1. Zn2HgSe2Te (P3m1), (11-20) slab, film thickness 6.3 Å: r2SCAN+rVV10 surface formation energy 0.40 J/m²
2. PdAu2Cu4Sn5 (P3m1), neutral Pd-on-Cu antisite (site 3 of 4), 36-atom cell, from the pure elements: r2SCAN+SOC (remark: doubtful: it includes the strain energy of another functional's geometry) formation enthalpy -0.42 eV
3. Ag5Pd2La4 (P2/m), (001) slab, film thickness 8.9 Å: vdW-DF-cx E_vac − EF 3.49 eV
4. Ca2LaRh (Cmcm), Co substituting for Rh, 1 in 6: r2SCAN density of states within about 0.4 eV of the Fermi energy 0.735 states/eV per atom
5. low-temperature monoclinic BiPO4, As substituting for P, site fraction 1/4: HSE06 calculated largest gap near EF 5.037 eV, calculated electronic gap between occupied and empty levels 5.037 eV [observed: undoped BiPO4 (P21/c): band gap 3.87 eV (powder, diffuse reflectance)]
6. SbSe2 (R-3m), sheet, 2 layers: r2SCAN-L calculated energy gap 0.00 eV
7. PdCaSeO6 (P312): HSE06 average volume per atom 12.0 Å³ per atom
8. PdAg3Pt8Ge4 (Cm): r2SCAN density ρ 14.91 g/cm^3, average nearest-neighbor distance ⟨dNN⟩ 2.498 angstrom, a 8.113 angstrom, unit-cell parameter b 8.024 angstrom, cell parameter along the c axis 7.808 angstrom, β angle of the conventional unit cell 91.13 deg
9. C15 TaV2 (Fd-3m), Hf substituting for Ta, 1 in 8: r2SCAN density of states within about 0.4 eV of the Fermi energy 1.460 states/eV per atom
10. TiMgN2 (R-3m): LDA calculated energy gap 0.27 eV
11. Gd2S3-type Sc2O3 (Pnma), (100) slab, film thickness 8.4 Å: LDA ionization energy 6.60 eV
12. La4CuO7 (C2/m): r2SCAN a 13.36 angstrom, unit-cell parameter b 4.052 angstrom, cell parameter along the c axis 9.205 angstrom
13. KPbF2Br (Cmcm), (100) surface, 8.9 Å film: r2SCAN surface formation energy 0.35 J/m²
14. Y2Rh2Zn (Immm), (010) surface, 8.7 Å film: HSE03 density of states within about 0.2 eV of the Fermi energy 0.415 states/eV per atom
15. AlBaGeF (P4/nmm), (101) slab, film thickness 15.5 Å: LDA (remark: doubtful) E_vac − EF 2.02 eV
16. MAX-phase GaNb2C, Au substituting for Nb, Au doping level: 6.25%: r2SCAN a 3.130 angstrom, cell parameter along the c axis 13.73 angstrom, average bond length at the dopant site (3 nearest neighbors) 2.526 angstrom, relative change in volume per atom 0.758 %
17. orthorhombic ZrCaO3 (Pnma), Sr substituting for Zr, site fraction 1/8: HSE06 a 5.789 angstrom, unit-cell parameter b 8.166 angstrom, cell parameter along the c axis 5.626 angstrom, average bond length at the dopant site (6 nearest neighbors) 2.400 angstrom, relative change in volume per atom 3.519 %
18. AlAsSiS (P3m1), sheet, 1 layer: r2SCAN+D4+SOC formation energy from the elements -0.55 eV atom⁻¹
19. Mg2SSe (Pmmn), (010) slab, film thickness 5.3 Å: HSE06 calculated Eg^dir 3.469 eV
20. LiH2SeI (Pmma), neutral H self-interstitial, pure-element reservoirs, 40-atom supercell: r2SCAN formation enthalpy 1.23 eV
21. ZnPd2LaMg (I-4m2): PBEsol (remark: without LO-TO splitting) highest optical phonon frequency at Γ 264 1/cm
22. NiCu5Al2 (Fddd): TM density of states within about 0.4 eV of the Fermi energy 0.378 states/eV per atom
23. CaBa (P4/nmm), (101) slab, film thickness 8.3 Å: vdW-DF3-opt2 (remark: doubtful: it includes the strain energy of another functional's geometry) surface formation energy 0.47 J/m²
24. VPbAsO6 (P312), (11-20) slab, film thickness 10.0 Å: r2SCAN CBM depth below vacuum 5.49 eV